formula & space group & system & lab value & theory & remark & result \\
\hline
CoNi$_{2}$InSb & P$\bar{6}$m2, #187 & uniaxial [1$\bar{1}$00] strain of +0.75% & - & r2SCAN meta-GGA & - & lattice constant a 4.158 Å; lattice constant c 5.150 Å; density 8.948 g/cm³; mean distance to the nearest neighbour 2.469 Å; shortest distance from In to its first shell of neighbours 2.575 Å; longest distance from In to its first shell of neighbours 2.741 Å \\
Lu$_{2}$Co$_{2}$O$_{3}$Se$_{2}$ & I4/mmm, #139 & - & - & PBEsol+DMFT & not the ground state & largest lasting moment of a d shell in the paramagnet 2.764 μB; largest instantaneous moment of a d shell 2.812 μB \\
A15 V3Ga & Pm-3n & spins alternating (111) planes & V3Ga (β, Cr3Si type, Pm-3n): band gap 0 eV (a metal, no gap) & r2SCAN meta-GGA & - & calculated band gap 0.00 eV \\
Ru$_{6}$CoRh & Pm$\bar{3}$, #200 & - & - & r2SCAN meta-GGA & doubtful & magnetic moment 0.11 μB/atom \\
C$_{50}$H$_{48}$N$_{6}$S$_{2}$ & P$\bar{1}$, #2 & - & - & DFT-LDA & - & hole mass (harmonic mean over directions) 2.244 m_e \\
PtSi$_{2}$ & Pnnm, #58 & - & - & GGA-PBEsol & - & elastic Debye temperature 377.8 K \\
Nb2CrFe3 & P63/mmc & +2.4% uniaxial strain along [0001] & - & HISS & - & calculated band gap 0.00 eV \\
Sc$_{4}$C$_{3}$P & R$\bar{3}$m, #166 & - & - & PET-OMat-S (machine-learned potential) & - & shear modulus (Hill average) 59.35 GPa; Young's modulus (Hill average) 153.6 GPa; elastic constant C11 198.3 GPa; elastic constant C12 83.29 GPa; elastic constant C13 92.56 GPa; elastic constant C33 184.1 GPa \\
Mg4ZrAg5 & P4/mmm & - & - & SevenNet-0 (machine-learned potential) & without LO-TO splitting & highest zone-center phonon 201 cm-1 \\
Ga7AlSe5S3 & P3m1 & - & - & HSE06+D3 & - & lattice constant a 3.692 Å; lattice constant c 32.48 Å; density 4.357 g/cm³; mean distance to the nearest neighbour 2.408 Å; shortest distance from Se to its first shell of neighbours 2.424 Å; longest distance from Se to its first shell of neighbours 2.440 Å \\
MoTi$_{2}$SSe$_{5}$ & P3m1, #156 & - & - & HSE06 hybrid DFT & - & calculated band gap 0.00 eV \\
MnCo$_{2}$Al$_{4}$ & R$\bar{3}$m, #166 & - & - & PET-OMat-S (machine-learned potential) & - & elastic constant C44 69.95 GPa; Poisson's ratio (Hill average) 0.260; longitudinal speed of sound in a polycrystal 7.037 km/s; transverse speed of sound in a polycrystal 4.010 km/s; elastic Debye temperature 557.9 K \\
SrCu & R$\bar{3}$m, #166 & - & - & GGA-PBEsol & - & volume 29.6 Å³/atom \\
ScHf$_{3}$Co$_{8}$ & R3m, #160 & - & - & LAK & - & calculated band gap 0.00 eV \\
Sr$_{3}$MoS$_{6}$ & C2/m, #12 & - & - & GGA-PBEsol & - & density of states within about 0.2 eV of the Fermi level 0.232 states/eV per atom \\
BaSrCrNbO$_{6}$ & F$\bar{4}$3m, #216 & FM & - & DFT-LDA & doubtful: it includes the strain energy of another functional's geometry & formation energy -3.08 eV/atom \\
NbCo$_{2}$Al$_{5}$ & I4/mmm, #139 & - & - & r2SCAN meta-GGA & - & density of states within about 0.2 eV of the Fermi level 0.137 states/eV per atom \\
UCo$_{2}$Ge$_{2}$ & I4/mmm, #139 & - & volume 15.81 Å³/atom (diffraction) & r2SCAN meta-GGA & doubtful & volume 16.0 Å³/atom \\
BaSrBi4O12 & C2/m & +1.6% biaxial strain in the (001) plane & - & GGA-PBEsol & - & electron effective mass 0.41 m_e \\
Ca2HfNbSe6 & P4/mmm & - & - & SOGGA & - & density of states within about 0.2 eV of the Fermi level 0.337 states/eV per atom \\
NbSn$_{3}$S$_{3}$Se$_{5}$ & Pm, #6 & - & - & TASK & - & calculated band gap 0.00 eV \\
In$_{3}$ScO$_{6}$ & R$\bar{3}$, #148 & in the Y$_{3}$ScO$_{6}$ lattice & - & r2SCAN meta-GGA & - & bulk modulus 108 GPa \\
AgCuZnSiTe$_{4}$ & I$\bar{4}$, #82 & - & - & GGA-PBEsol & - & shear modulus (Hill average) 20.96 GPa; Young's modulus (Hill average) 55.59 GPa; elastic constant C11 70.71 GPa; elastic constant C12 42.54 GPa; elastic constant C13 45.24 GPa; elastic constant C33 72.11 GPa \\
CCl2F2 & Fdd2 & at 1 GPa & - & PBEsol+D3 & doubtful & hole mass (harmonic mean over directions) 7.944 m_e \\